According to rev-vdW-DF2, cubic ordered Ga0.75Al0.25N in P-43m, cubic (uniaxial [001] strain of +1.6%, laterally clamped) has a calculated bandgap energy of 2.21 eV. When Ga0.75Al0.25N (alloy, P63mc) is measured, the band gap is 3.95 eV (film, 106 nm, 300 K, spectroscopic ellipsometry).
At the DFT (r2SCAN) level, orthorhombic Hf2WN in Immm, orthorhombic shows a formation energy per atom of -0.62 eV atom⁻¹.
According to DFT (r2SCAN), In3AlNAs3 in Cm has a cell volume per atom of 23.3 A^3/atom.
At the r2SCAN+D3(BJ) level, rhombohedral YCd2SbO6 in R3, rhombohedral shows a formation energy per atom of -2.13 eV atom⁻¹.
At the DFT (LDA) level, tetragonal CuNi2Co in P4/mmm, tetragonal shows a magnetic moment per atom of 0.69 μB per atom.
According to hybrid DFT (HSE06), monoclinic VAg4 in C2/m, monoclinic has a cell volume per atom of 17.6 A^3/atom.
At the DFT-PBEsol level, rhombohedral Na3Ag3As2 in R-3m, rhombohedral shows a formation energy per atom of -0.25 eV atom⁻¹.
According to SevenNet-0 (machine-learned potential), CaO in F-43m has a cell volume per atom of 18.2 A^3/atom. Experimentally, CaO (Fm-3m) has a volume of 13.97 Å³/atom (293 K, diffraction).
According to DFT (LDA), cubic Al3BN4 in P-43m, cubic (P = 6 GPa) has a static dielectric constant κ of 9.2.
According to DFT-PBEsol, monoclinic Be2Ge2P3Bi in C2, monoclinic has a bulk modulus B of 76 GPa.
According to DFT-PBEsol, Mg2Zn2CdS5 in Cm has a formation energy per atom of -1.02 eV atom⁻¹.
According to DFT-PBEsol, Cd4MgSeTe4 in R3m has a directional harmonic mean hole mass ⟨1/mh*⟩⁻¹ of 0.190 m_e.
At the hybrid DFT (HSE06) level, rhombohedral Mg2BiSbO6 in R-3, rhombohedral (remark: without LO-TO splitting) shows a highest-frequency Γ mode without LO–TO splitting of 714 cm-1.
At the DFT (r2SCAN) level, Nb4TaCN4 in P-6m2 shows a formation energy per atom of -1.14 eV atom⁻¹.
At the N12 level, monoclinic Cd2Sn2S3Se in Cm, monoclinic (remark: doubtful) shows a directional harmonic mean hole mass ⟨1/mh*⟩⁻¹ of 0.800 m_e.
At the DFT (r2SCAN) level, W in Im-3m (-0.5% uniaxial strain along [111]) shows a phonon-induced electrical resistivity parallel to the basal plane at 300 K of 4.986 μΩ-cm, a ρc (phonon-limited, 300 K) of 4.937 μΩ-cm, a dimensionless electron–phonon coupling λel-ph of 0.254 and a mean free path of electrons at 300 K of 19.57 nm. Experiment gives unstrained W (Im-3m) a resistivity of 5.5 μΩ cm (bulk value), a resistivity of 5.49 μΩ cm (conductivity) and an electron–phonon coupling constant of 0.28 (empirical, from tunnelling, Tc and specific heat).